Simulation summary

TASK gives SnSiO₄ (space group Cmmm) a hole mass (harmonic mean over directions) of 1.398 m_e. DFT (PBEsol) predicts that the (010) NiPtSi₂ surface (space group Pmc2₁) (5.8 Å thick film) has a surface energy of 2.29 J/m2. CHGNet 0.3.0 (machine-learned potential) predicts that orthorhombic PtSi has a volume of 15.6 Å³/atom. Experiment gives PtSi (Pnma) a volume of 14.95 Å³/atom (diffraction). PBE+D3(BJ) predicts that ZrBr₄ (space group P2/c) has a mean distance from Br to its nearest neighbour of 2.570 Å. rigid-ion Morse (force field) predicts that MgGeO3 (space group R32) has a volume of 9.8 Å³/atom. When MgGeO3 (C2/c) is measured, the volume is 10.88 Å³/atom (293 K, diffraction). LAK predicts that a Br atom occupying a S lattice site in WNbS₂Se₂ (space group P6̄m2) (substitution level 1/8) has a density of states within about 0.4 eV of the Fermi level of 0.415 states/eV per atom. revTPSS gives a Co atom occupying a Ni lattice site in pyrite-type NiS₂ (space group Pa3̄) (substitution level 1/8) (remark: doubtful: it includes the strain energy of another functional's geometry) a substitution energy of -0.35 eV. DFT-LDA gives RuMoSr₂Ba₂O₈ (space group Amm2) a theoretical gap between filled and empty levels of 0.119 eV. r2SCAN meta-GGA gives Al₃ScC₃ (space group P6₃/mmc) a theoretical widest gap near the Fermi level of 0.269 eV and a theoretical gap between filled and empty levels of 0.269 eV. DFT (PBE) predicts that a neutral Ti-on-Si antisite defect in Ti₂SiGe (space group Pmmm) (supercell of 32 atoms) has a mean outward shift of the defect site's first shell of neighbours of -0.008 Å and a largest shift of a host atom of 0.173 Å. DFT-LDA gives Al2SeS (space group P3m1) a formation energy of -0.81 eV/atom. DFT (PBEsol) predicts that the (101̄0) Ti₂Zr surface (space group P6/mmm) (12.1 Å thick film) has a surface energy of 2.23 J/m2.